Hg3S2Se (space group P31m), with the lattice vectors of Cd3S2Se by GGA-PBEsol → mean distance to the nearest neighbour 2.541 Å, mean distance from the Hg site to its 4 nearest neighbours 2.564 Å
iron niobium oxide (FeNbO4) (space group Cmmm), (001)-plane biaxial strain: +2% by GGA-PBEsol (remark: not the ground state) → largest spin moment on one atom 3.732 μB, energy relative to the unstrained cell 8.732 meV/atom, mean in-plane stress, positive in tension 6.191 GPa
WSSe, 2D slab, +0.8% equibiaxial in-plane strain by HSE06@PBE → calculated smallest direct gap 2.098 eV
hexagonal YAlO3 by GGA-PBE → bulk modulus 171 GPa [experiment: YAlO3 (Pnma): bulk modulus 204 GPa (room-temperature measured value quoted from Poirier)]
ScOBiS2 (space group P4/nmm) by PBE+D3(BJ) (remark: doubtful: the k-points may have missed a band edge, or a crossing of bands) → electron effective mass 0.22 m_e
MnCdSb2S2 (space group Pm) by SevenNet-l3i5 (machine-learned potential) (remark: without LO-TO splitting) → highest zone-center phonon 279 cm-1
In2Ga2As3P (space group P3m1), +1% biaxial strain in the (10-10) plane by PET-OMAD-S (machine-learned potential) → energy relative to the unstrained cell 1.814 meV/atom, mean in-plane stress, positive in tension 1.163 GPa
GaAlPBi (space group Ima2) by PET-OMat-S (machine-learned potential) → transverse speed of sound in a polycrystal 2.319 km/s, elastic Debye temperature 257.0 K
SnSiO4 (space group Cmmm) by MS2 → formation energy -2.07 eV/atom
copper thallium oxide (CuTlO2) (space group R-3m), at a pressure of 6 GPa by LAK → magnetic moment 0.47 μB/atom
SnGeC3 (space group Cm) by LDA → calculated band gap 0.00 eV
copper zinc scandium selenide (CuZn2ScSe4) (space group I-42m) by GGA-PBE → volume 24.1 Å³/atom
PbBr2, sheet by PW91 → electron effective mass 0.36 m_e
molybdenum tungsten nitride (MoWN2) (space group P-6m2), (10-10)-plane biaxial strain: +1.6% by PET-MAD-S 1.6 (machine-learned potential) → energy relative to the unstrained cell 8.536 meV/atom, mean in-plane stress, positive in tension 8.676 GPa
SnGe7 (space group Cm) by GGA-PBEsol → lattice constant a 15.16 Å, lattice constant b 4.080 Å, lattice constant c 7.064 Å, density 5.381 g/cm³, mean distance to the nearest neighbour 2.478 Å, β of the conventional cell 117.7 °
GaSe, sheet, +0.75% biaxial strain in its plane by r²SCAN → calculated band gap 2.28 eV
tantalum iridium nickel silicide (TaIr2NiSi4) (space group Pm) by GGA-PBE → density of states within about 0.2 eV of the Fermi level 0.426 states/eV per atom
Nb2VN3 (space group Immm), at 4.5 GPa by GGA-PBEsol → volume 9.8 Å³/atom
Ga4Te2SeS, 2D slab, +1.2% equibiaxial in-plane strain by HSE06@PBE (remark: doubtful) → ionization potential 5.86 eV
MgSnO2 (space group P21/m), +1% uniaxial strain along [010], other dimensions held by MACE-MPA-0 (machine-learned potential) → energy relative to the unstrained cell 0.332 meV/atom, uniaxial stress, positive in tension 0.653 GPa
TiAl (space group P-6m2) by r²SCAN → volume 16.5 Å³/atom
lanthanum iron aluminum oxide (La2FeAlO6) (space group Fm-3m) by PBE+U → largest spin moment on one atom 4.301 μB
Mg3Zn5SSe7 (space group Pm), (010)-plane biaxial strain: +3% by PET-OMat-S (machine-learned potential) → energy relative to the unstrained cell 13.13 meV/atom, mean in-plane stress, positive in tension 2.820 GPa
Ni2AuGe (space group Fm-3m) by PW91 → density of states within about 0.2 eV of the Fermi level 0.591 states/eV per atom, mean Fermi velocity 5.775 10⁵ m/s
Cs2LiVO4 (space group Cmc21), +2% biaxial strain in the (001) plane by PBE0 → calculated band gap 6.34 eV [experiment: unstrained Cs2LiVO4 (orthorhombic Cmc21): band gap 3.7 eV (powder, UV-vis-NIR diffuse reflectance)]
moissanite-6H (SiC) by r²SCAN → lowest optical phonon at the zone centre (negative if imaginary) 147.4 cm⁻¹, mean electronic relative permittivity 6.608, long-wavelength refractive index (mean over directions) 2.571, birefringence (extraordinary less ordinary index) 0.039 [experiment: electronic permittivity 6.7 (6H, 300 K), refractive index 2.7 (6H), size of the birefringence 0.043 (6-layer polytype, at 589 nm, Thibault's sodium-light value)]
Ti-Mo compound TiMo7 (space group C2/m), ε_[001] = -2%, uniaxial by EAM (force field) → energy relative to the unstrained cell 5.844 meV/atom, uniaxial stress, positive in tension -6.112 GPa
Ti-W compound Ti2W3 (space group Fmmm) by PET-MAD-S 1.6 (machine-learned potential) → formation energy -0.06 eV/atom
Zr2MoCN2 (space group P3m1) by LAK → density of states within about 0.2 eV of the Fermi level 0.384 states/eV per atom
WGeSiO6 (space group P2), at a pressure of 9 GPa by rev-vdW-DF2 → volume 13.5 Å³/atom
Ta2Nb3P5 (space group R-3m) by PET-MAD-S 1.6 (machine-learned potential) → lowest optical phonon at the zone centre (negative if imaginary) 49.61 cm⁻¹
HfSn2S6 (space group C2/m), at 4.5 GPa by PBE+D3(BJ) (remark: doubtful: the gap is so narrow that the bands may be crossed or inverted) → calculated smallest direct gap 0.647 eV